DFT results

r²SCAN run on Ba3Ga3TaSi2O14 (space group P321) finished: formation enthalpy = -2.91 eV per atom
r2SCAN+rVV10 run on BaPRb (space group F-43m, cubic) finished: formation enthalpy = -0.80 eV per atom
vdW-DF3-opt2 run on antimony oxybromide (SbOBr) (space group P4/nmm, tetragonal) finished: formation enthalpy = -1.10 eV per atom
LDA run on RhSbSr (space group P-6m2, hexagonal) finished: formation enthalpy = -0.68 eV per atom
r2SCAN+rVV10 run on AlSbSe2Zn2 (space group P3m1, trigonal) finished: formation enthalpy = -0.59 eV per atom
HSE run on copper(I) sulfide (Cu2S) (space group Cmcm, orthorhombic) finished: formation enthalpy = -0.30 eV per atom; vs lab value: Cu2S (P21/c): formation enthalpy -19 kcal/mol (crystalline, from alpha sulfur)
r²SCAN run on As2HfMg (space group R-3m, rhombohedral) finished: formation enthalpy = -0.94 eV per atom
r²SCAN run on LiO6Sr3Ta (space group R-3c, rhombohedral) finished: formation enthalpy = -3.08 eV per atom
r²SCAN run on SrAl2Sb2O7 (space group R32) finished: formation enthalpy = -2.53 eV per atom
GGA-PBEsol run on Rb2NbVO6 (space group P21/m) finished: formation enthalpy = -2.45 eV per atom
HSE run on CsCu3Se2 (space group P-3m1, trigonal) finished: formation enthalpy = -0.62 eV per atom
HSE06+D3 run on cesium oxide (Cs2O) (space group P-3m1, trigonal) finished: formation enthalpy = -1.10 eV per atom; vs lab value: Cs2O (R-3m): formation enthalpy -345.9 kJ/mol (298 K, thermochemical tables)